DFT (LDA) gives orthorhombic RuNbO₄ [Cmmm, #65] (remark: doubtful: it includes the strain energy of another functional's geometry) a formation energy of -2.18 eV per atom. DFT-PBE predicts that La2FeAlO6 [P4/mmm] (at 6 GPa) has a change in volume of -2.916 %. DFT-PBE predicts that rhombohedral B₄NPSb₂ [R3m, #160] has a volume of 13.9 Å³ per atom. PET-OMAD-S (machine-learned potential) predicts that tetragonal In₃P₂As [I-4m2, #119] has a shear modulus (Hill average) of 29.12 GPa, a Young's modulus (Hill average) of 75.43 GPa, an elastic constant C11 of 107.6 GPa, an elastic constant C12 of 28.42 GPa, an elastic constant C13 of 48.86 GPa and an elastic constant C33 of 85.23 GPa. optB88-vdW gives cubic WS₃ [Pm-3m, #221] (+2.4% isotropic strain within the (111) plane) a mean in-plane stress, positive in tension of 2.474 GPa. HSE03 gives a two-dimensional (2D) nanosheet of GeSb₂Te₄ (using the SnSb₂Te₄ cell parameters) a computed smallest direct gap of 0.944 eV. Measurements on KLuS2 (R-3m) find a volume of 24.61 Å³/atom (301 K, diffraction). DFT-PBEsol predicts that rhombohedral KLuS₂ [R-3m, #166] has a volume of 24.0 Å³ per atom. Experimentally, unstrained SnS2 (CdI2 type, P-3m1) has a smallest direct gap of 2.88 eV (single crystal, forbidden direct transitions, optical absorption). PBEsol+D3(BJ) predicts that berndtite (SnS₂) [P-3m1, #164] (+1% isotropic strain within the (0001) plane) has a computed smallest direct gap of 0.952 eV. DFT-PBEsol gives trigonal HgCd₂Te₃ [P3m1, #156] a bulk modulus of 40 GPa. DFT-PBEsol gives a two-dimensional (2D) nanosheet of SnPtSe₂S₂ (biaxial strain ε∥ = +1.5%) a mean distance to the nearest neighbour of 2.474 Å, a height between the outermost atoms of 3.058 Å, a shortest distance from Pt to its first shell of neighbours of 2.408 Å and a longest distance from Pt to its first shell of neighbours of 2.517 Å. DFT-PBEsol gives tetragonal CrPO₅ [P4/n, #85] a volume of 12.0 Å³ per atom. DFT (r2SCAN) gives cubic Tl₂SnCl₆ [Fm-3m, #225] (using the K₂SnCl₆ cell parameters) a mean distance to the nearest neighbour of 2.688 Å and a mean distance from the Tl site to its 12 nearest neighbours of 3.544 Å. PET-MAD-S 1.6 (machine-learned potential) gives Ag8SnSe6 [Pmn21] (+3% biaxial strain in the (001) plane, other dimensions held) an energy relative to the unstrained cell of 11.04 meV/atom and a mean in-plane stress, positive in tension of 2.410 GPa. WC gives trigonal ordered Cd₀.₂₅Hg₀.₇₅S [P3m1, #156] a volume of 25.5 Å³ per atom. r2SCAN+rVV10 predicts that orthorhombic ordered Mo₀.₇₅W₀.₂₅Te₂ [Imm2, #44] has a lattice constant a of 3.546 Å, a lattice constant b of 28.42 Å, a lattice constant c of 6.143 Å, a density of 8.006 g/cm³ and a mean distance to the nearest neighbour of 2.724 Å. DFT (r2SCAN) predicts that tetragonal Mn₃Co₃Pt₂ [P4mm, #99] (+2% isotropic strain within the (001) plane) (remark: not the ground state) has a net magnetic moment of 2.27 μB per atom.